First-principles data

lead(II) oxide (space group R3, no. 146) by r²SCAN => calculated direct band gap 2.95 eV [expt.: PbO (P4/nmm): smallest direct gap 2.84 eV (300 K, optical absorption)]
Ba4Zr3TiO12 (space group I4mm) by r²SCANh => net spin moment 0.00 μB per atom
Sc2Se2S (space group R-3m, no. 166), (0001)-oriented surface by r²SCAN+rVV10 => surface energy σ 0.15 J m-2
CoZn (space group P4/mmm) by r²SCAN (remark: the magnetic order is undecided) => largest atom-resolved magnetic moment 1.49 μ_B, μ0M 0.67 T, Fermi-level spin polarization magnitude 1 %
HfSn2S4 (space group Pbam), carriers: electrons by HSE06 => min[E_CB2(k) − E_CB1(k)] for k near the CBM (HSE06, up to 5 eV) 0.00 eV, limited conduction-band DOS effective mass from HSE06 1.21 m_e
Ti4Be3N6 (space group R3m, no. 160) by PBEsol => ωln 37.6 meV, London penetration depth λL in the clean limit 54 nm, intrinsic coherence length ξ0 205 nm, Fermi-surface variation of the superconducting energy gap Δ 41 %, product λ⟨ω²⟩ of EPC constant and mean square phonon frequency 968 meV²
Sr2AgSc2Ge2VO12 (space group I41/acd, no. 142), temperature: 300 by Boltzmann equation in r²SCAN => average κL at 300 K (BTE, r2SCAN) 1.74 W m-1 K-1, worst-direction phonon thermal conductivity kph at 300 K (Boltzmann transport, r2SCAN) 1.61 W m-1 K-1, ratio of maximum to minimum directional lattice thermal conductivity at 300 K from the Boltzmann transport equation with the r2SCAN functional 1.24, mean relative phonon linewidth at 300 K (BTE, r2SCAN) 2.78 %, wave-like tunneling fraction of the lattice thermal conductivity at 300 K from the Boltzmann transport equation with r2SCAN 42.34 %
α-AlF3 (space group R-3c), temperature: 300 by r²SCAN => lattice thermal conductivity along the most conductive direction at 300 K (BTE, r2SCAN) 25.65 W m-1 K-1, lattice contribution to the thermal conductivity at 300 K (directional average, single isotope per element, r2SCAN + BTE) 20.70 W m-1 K-1, four-phonon contribution to the total scattering rate of heat-carrying phonons at 300 K (BTE, r2SCAN) 7.2 %, phonon mean free path at which the normalized cumulative κL reaches 0.5 (BTE with r2SCAN, T = 300 K) 12.6 nm, r2SCAN-BTE κl ∥ a at 300 K 18.22 W m-1 K-1, lattice contribution to the thermal conductivity along b at 300 K (Boltzmann transport, r2SCAN meta-GGA) 18.22 W m-1 K-1 [expt.: AlF3 (phase not stated): thermal conductivity 0.31 W/(m K) (cross-plane, 0.194-0.544 um film on sapphire)]